First-principles data

According to mBEEF, Sb substituting for Ge in Zr4Ni7Ge6 (Im-3m) (1 in 12) (remark: doubtful: it includes the strain energy of another functional's geometry) has a substitution energy of 0.49 eV.
At the hybrid DFT (HSE06) level, O replacing C in Al2CTa3 (P4_132) (1-in-4 replacement) (remark: doubtful: it includes the strain energy of another functional's geometry) shows a substitution energy of -1.71 eV.
At the DFT-PBEsol level, Pb replacing Al (9-fold site) in Al3Cu2La3 (P2_1/m) (1-in-12 replacement) shows a substitution energy of -0.29 eV.
According to r2SCAN+SOC, a neutral N-site vacancy (site 2 of 3) in CN3Nb4Ta4 (P3m1) (48-site supercell) has a density of states within about 0.4 eV of the Fermi level of 0.466 states/eV per atom.
At the r2SCAN+D3(BJ)-ATM level, AgCdLaP2 (P3m1) shows a calculated widest gap near the Fermi level of 0.951 eV and a calculated gap between filled and empty levels of 0.951 eV.
At the DFT (r2SCAN) level, a neutral Ga vacancy in CdGa2SiO6 (P-3m1) (40-atom cell) shows a mean outward shift of the defect site's first shell of neighbours of 0.068 Å and a largest shift of a host atom of 0.085 Å.
At the DFT (r2SCAN) level, BaPt2Y (110) (P4/mmm) (7.5-Å-thick slab) shows a work function of 2.56 eV.
According to hybrid DFT (HSE06), BCa2Rh6 (111) (Fm-3m) (18.7-Å-thick slab) (remark: doubtful: it includes the strain energy of another functional's geometry) has a surface energy of 1.55 J/m2.
At the r2SCAN+rVV10 level, the (110) surface of Pb6S5Te (P2/m) (7.3 Å film) shows an ionization energy of 5.29 eV.
At the DFT-PBEsol level, Be2Re (10-10) (P6_3/mmc) (11.3-Å-thick slab) shows a mean distance to the nearest neighbour of 2.252 Å, a distance between the film's outermost nuclei of 10.18 Å and a shortest distance between two atoms of 2.055 Å.
According to r2SCAN+D3(BJ), NbGeTe4 (Cmc21) has a lattice constant a of 3.834 Å, a lattice constant b of 16.09 Å, a lattice constant c of 10.87 Å, a density of 6.696 g/cm³, a mean distance to the nearest neighbour of 2.753 Å and a mean spacing of the layers of 8.043 Å.
At the HSEsol level, the (11-20) surface of La2PAs (R-3m) (4.3 Å film) shows a calculated band gap of 1.51 eV.
According to hybrid DFT (HSE06), the (001) surface of CrRh2Te4 (C2/m) (11.8 Å film) has a density of states within about 0.2 eV of the Fermi level of 0.335 states/eV per atom, a spin polarisation near the Fermi level of 28.78 % and a largest spin moment on one atom of 3.437 μB.
At the SCAN0 level, Cr replacing In in 3R-AgInO2 (1-in-7 replacement) shows a calculated widest gap near the Fermi level of 2.800 eV, a calculated gap between filled and empty levels of 2.800 eV, a net spin moment of the cell of 3 μB and a largest spin moment on one atom of 2.914 μB. When undoped AgInO2 (3-layer polytype, R-3m) is measured, the band gap is 2.05 eV (powder, diffuse reflectance).
According to HISS, LiPtPd2 (Cmmm) has a calculated band gap of 0.00 eV.
According to DFT (r2SCAN), Se replacing C (site 2 of 2) in AgC2N3 (Pnma) (1-in-16 replacement) has a substitution energy of 2.23 eV.
At the optB88-vdW level, CuNbSn (010) (Pnma) (5.8-Å-thick slab) shows a density of states within about 0.2 eV of the Fermi level of 0.672 states/eV per atom.
According to DFT (LDA), CaLa4Te5 (I4/mmm) (remark: doubtful: it includes the strain energy of another functional's geometry) has a formation energy of -1.62 eV/atom.
At the DFT (LDA) level, ordered Ba0.5Sr0.5Al (Cmcm) shows a volume of 35.4 Å³/atom.
At the hybrid DFT (HSE06) level, As2Ga7P2Sb3 (P1) shows a calculated widest gap near the Fermi level of 0.614 eV and a calculated gap between filled and empty levels of 0.614 eV.
According to rMS-RPBEl, Fe4Ge2Yb (100) (P4_2/mnm) (10.6-Å-thick slab) (remark: 4f moments left out) has a density of states within about 0.2 eV of the Fermi level of 0.760 states/eV per atom, a spin polarisation near the Fermi level of -22.00 % and a largest spin moment on one atom of 2.393 μB.
At the DFT (LDA) level, GeTiTe3 (R-3) (remark: without LO-TO splitting) shows a highest zone-center phonon frequency of 282 cm-1.
At the rMS-RPBEl level, a (110) surface slab of Mg2Rh (~11 Å thick) shows a work function of 3.96 eV.
At the DFT-PBEsol level, the (110) surface of Sr2AuSb (Fm-3m) (8.2 Å film) (remark: doubtful: the gap is so narrow that the bands may be crossed or inverted) shows a calculated band gap of 0.09 eV.
According to DFT (r2SCAN), OsRu3Ta4 (C2) has a formation energy of -0.27 eV/atom.
According to rev-vdW-DF2, N5Sc4Y (100) (I4/m) (14.4-Å-thick slab) has an ionization energy of 3.77 eV.
According to hybrid DFT (HSE06), K2MgSnTe4 (I-42m) has a calculated widest gap near the Fermi level of 1.767 eV and a calculated gap between filled and empty levels of 1.767 eV.
According to DFT (r2SCAN), MgCdZn4O6 (Cmmm) has a hole mass (harmonic mean over directions) of 0.695 m_e and an energy of mixing from MgZn2O3 and CdZn2O3 in the I4/mmm structure of 22.69 meV/atom.
According to HSE06+D3(BJ), In2Sb2Se3Te3 (C2/m) has a calculated band gap of 0.00 eV.
At the HSE12 level, the (10-10) surface of CoSnF6 (R-3) (6.0 Å film) shows an ionization energy of 9.53 eV.
At the MVS level, the neutral O interstitial in CMoNTa (P-3m1) (32-site supercell) shows a reflectance at 589 nm of 55.40 %, a refractive index at 589 nm of 3.393, an extinction coefficient at 589 nm of 3.336, a refractive index at 193 nm of 2.195 and an extinction coefficient at 193 nm of 1.907.
At the DFT-PBEsol level, AuCuRu4Sc6 (I4/mmm) shows a volume of 16.5 Å³/atom.